DFT results

zirconium sulfide Zr₂S₅ (P2₁/m) by r2SCAN+rVV10 -> volume per atom 21.8 Å^3/atom
lithium mercury gallium antimonide LiHgGa₃Sb₄ (P4̄3m) by r2SCAN+rVV10 -> volume per atom 27.4 Å^3/atom
LuCu6O8 (Pm-3) by r2SCAN+U -> volume per atom 10.9 Å^3/atom
BeB2O4 (Pmn21) by r2SCAN -> volume per atom 7.0 Å^3/atom
Ga₂GeO₅ (P1̄) by r2SCAN -> volume per atom 10.6 Å^3/atom
platinum sulfide Pt₃S₂ (Pnnm) by PBEsol -> volume per atom 16.4 Å^3/atom
thulium(II) telluride (P6₃/mmc) by r2SCAN -> volume per atom 28.1 Å^3/atom; vs experimental value: TmTe (Fm-3m): volume = 27.67 Å³/atom (diffraction)
intermetallic Mn₄ZnGa (P3m1) by r2SCAN -> volume per atom 14.4 Å^3/atom
GeSe₅V₂ (P1̄) by r2SCAN+rVV10 -> volume per atom 22.4 Å^3/atom
MgNiAl5 (P4mm) by r2SCAN -> volume per atom 16.1 Å^3/atom
intermetallic MnBe₆Al₂ (Imm2) by r2SCAN -> volume per atom 9.6 Å^3/atom
MgSiO3 (R-3), no spin by r2SCAN -> volume per atom 14.0 Å^3/atom; vs experimental value: MgSiO3 (Pbca): volume = 10.42 Å³/atom (diffraction)
Zr2VAl3 (R-3m) by r2SCAN -> volume per atom 17.9 Å^3/atom
CaTiSe2 (P-1) by r2SCAN -> volume per atom 23.5 Å^3/atom
GeN₄Zr₂ (Cmce) by r2SCAN -> volume per atom 12.8 Å^3/atom
As₂Ca₃S₁₀Si₂ (P2₁2₁2₁), no spin by r2SCAN -> volume per atom 25.2 Å^3/atom
gold tantalum fluoride Au₂TaF₃ (P2₁/m) by r2SCAN -> volume per atom 17.1 Å^3/atom
copper oxide Cu₃O₄ (P1̄) by r2SCAN -> volume per atom 11.4 Å^3/atom
Cd₂FHO₂ (C2/m) by r2SCAN+rVV10 -> volume per atom 12.7 Å^3/atom
CoMnF6 (C2/c) by r2SCAN+U -> volume per atom 12.2 Å^3/atom
C₂₈H₂O₂N₂₈S₁₂ (P1̄) by HSE06+D3 -> volume per atom 13.5 Å^3/atom
CuAuO(SeO3) (P-1) by r2SCAN+rVV10 -> volume per atom 13.3 Å^3/atom
intermetallic Fe₃Cu₅ (C2/m) by r2SCAN -> volume per atom 11.7 Å^3/atom
vanadium iron beryllium silicide V₂Fe₄BeSi (P4/mmm) by PBEsol -> volume per atom 10.3 Å^3/atom
tungsten ruthenium carbide W₂RuC (P6₃/mmc) by r2SCAN -> volume per atom 12.9 Å^3/atom
BiC₃Pd₅ (Amm2) by r2SCAN -> volume per atom 13.9 Å^3/atom
calcium tin arsenide CaSn₂As₂ (R3̄m) by r2SCAN+rVV10 -> volume per atom 25.9 Å^3/atom
nickel indium tin oxide NiIn₂SnO₆ (R3) by r2SCAN+U -> volume per atom 11.9 Å^3/atom
trivanadium heptaoxide (I4/mmm) by r2SCAN -> volume per atom 11.6 Å^3/atom
iron vanadium oxide Fe₃VO₇ (R3m) by r2SCAN+U -> volume per atom 12.4 Å^3/atom
O₁₄S₂Sb₂Te (C2/m) by r2SCAN+rVV10 -> volume per atom 13.6 Å^3/atom
Ge₃N₆W (P2₁) by r2SCAN -> volume per atom 14.2 Å^3/atom